DFT results

Within PET-OMat-S (machine-learned potential), Mo2NbTi in C2/m is found to have a cell volume per atom of 16.5 Å3/atom.

Within rigid-ion Morse (force field), SnSi2O6 in C222 is found to have a cell volume per atom of 16.8 Å3/atom.

Within PBEsol, ordered Al0.75Ga0.25P in Cm (uniaxially strained by +2.4% along [010]) is found to have a cell volume per atom of 20.6 Å3/atom.

Within MACE-MPA-0 (machine-learned potential), LaLuO3 in P3m1 is found to have a cell volume per atom of 14.7 Å3/atom.

Within PET-OMAD-S (machine-learned potential), NiAs-type MoN in P6_3/mmc (uniaxially strained by +2% along [1-100]) is found to have a cell volume per atom of 9.9 Å3/atom. When unstrained MoN (P63mc) is measured, the volume is 10.01 Å³/atom (diffraction).

Within SevenNet-0 (machine-learned potential), V3Ga in Cmmm is found to have a cell volume per atom of 13.9 Å3/atom.

Within rigid-ion Morse (force field), GeSi3O8 in Cmmm (-1.5% biaxial strain in the (010) plane) is found to have a cell volume per atom of 8.4 Å3/atom.

Within PBEsol, AgRb2Sb in Cmcm (+1.6% biaxial strain parallel to (100)) is found to have a cell volume per atom of 37.5 Å3/atom.

Cs2PbZnBr6 in Pmm2 (at 1 GPa) was studied in LDA, where its cell volume per atom equals 32.5 Å3/atom.

Within PET-OMAD-S (machine-learned potential), ordered Ta0.5Nb0.5C in R-3m (uniaxially strained by -2.25% along [1-100]) is found to have a cell volume per atom of 10.9 Å3/atom.

SnZnMgO4 in Imma was studied in PBEsol, where its cell volume per atom equals 11.7 Å3/atom.

Within LDA, Ge2BiSbSe5 in R3m is found to have a cell volume per atom of 24.6 Å3/atom.

Within PBE, Al2GaSb3 in P3m1 (uniaxially strained by +2.4% along [0001]) is found to have a cell volume per atom of 30.6 Å3/atom.

Within PET-MAD-S 1.6 (machine-learned potential), Sn2In2AuSb in R3m (+2.4% biaxial strain parallel to (0001)) is found to have a cell volume per atom of 28.1 Å3/atom.

CO2 in P6222 (at 6 GPa) was studied in PBE, where its cell volume per atom equals 8.0 Å3/atom. Measurements on CO2 (Pa-3) at ambient pressure find a volume of 14.82 Å³/atom (150 K, diffraction).

Within PET-OMat-S (machine-learned potential), CuCo2 in I4/mcm (at 9 GPa) is found to have a cell volume per atom of 11.3 Å3/atom.